DFT results

Task: estimate the PET-MAD-S 1.6 (machine-learned potential) result for LuScTa2Se8 (space group Cm, monoclinic).
Answer: ΔEf -1.08 eV per atom

Q: What does DFT-LDA give for HfMn2 (space group P63/mmc, hexagonal)?
A: The ΔEf is -0.31 eV per atom.
In the lab, it shows a formation enthalpy of -61 kJ/mol (give or take 0.021, by direct synthesis calorimetry).

Task: estimate the SevenNet-l3i5 (machine-learned potential) result for Na2LiAsO4 (space group P-6m2, hexagonal).
Answer: ΔEf -1.28 eV per atom

Q: What does DFT (PBEsol) give for rock-salt niobium monocarbide (space group Fm-3m, cubic)?
A: The ΔEf is -0.64 eV per atom.
Measurements on NbC (Fm-3m) find a formation enthalpy of -141 kJ/mol.

Q: What does optB88-vdW give for TiMoS2Se2 (space group P3m1, trigonal) (remark: doubtful: it includes the strain energy of another functional's geometry)?
A: The ΔEf is -1.00 eV per atom.

Task: estimate the DFT (PBEsol) result for LiPbGe (space group P63/mmc, hexagonal).
Answer: ΔEf -0.05 eV per atom

Task: estimate the DFT (PBEsol) result for Fe2PtMn (space group I4/mmm, tetragonal) (remark: not the ground state).
Answer: ΔEf 0.01 eV per atom

Q: What does r2SCAN meta-GGA give for GeSSe (space group Cc) (remark: doubtful: it includes the strain energy of another functional's geometry)?
A: The ΔEf is -0.35 eV per atom.

Q: What does BLYP give for ThP2 (space group P4/nmm, tetragonal)?
A: The ΔEf is -1.05 eV per atom.

Q: What does revTPSS give for Si4GeC3 (space group P-43m) (remark: doubtful: it includes the strain energy of another functional's geometry)?
A: The ΔEf is 0.15 eV per atom.

Task: estimate the DFT (PBEsol) result for In2AlSb3 (space group Imm2, orthorhombic).
Answer: ΔEf -0.09 eV per atom

Q: What does r2SCAN meta-GGA give for Na2TaBiO6 (space group P4/mmm, tetragonal) (remark: doubtful: it includes the strain energy of another functional's geometry)?
A: The ΔEf is -1.99 eV per atom.